First-principles data

When MgMnCrSe3 (Cm) is calculated with r2SCAN+rVV10, the volume is 19.8 Å³/atom.

We ran r2SCAN meta-GGA on tetragonal YIr₂P₂ (P4/nmm, #129) and found that its volume is 16.0 Å³/atom.

We ran r2SCAN meta-GGA on orthorhombic LiGaSiO₄ (I2₁2₁2₁, #24) and found that its volume is 10.6 Å³/atom. As measured, LiGaSiO4 (R3) has a volume of 11.64 Å³/atom (diffraction).

When tetragonal Ba₂Ni₂O₅ (I4₁/amd, #141) is calculated with r2SCAN meta-GGA, the volume is 15.2 Å³/atom.

We ran r2SCAN+rVV10 on trigonal Zr₂NCl (P3̄m1, #164) and found that its volume is 17.2 Å³/atom.

When hexagonal NbMnP (P6̄2m, #189) is calculated with r2SCAN meta-GGA, the volume is 13.6 Å³/atom.

We ran GGA-PBE on LaMgIr2Si (P4/nmm) and found that its volume is 19.1 Å³/atom.

We ran r2SCAN+rVV10 on tetragonal CsHg₃Cl₅ (I4mm, #107) and found that its volume is 28.8 Å³/atom.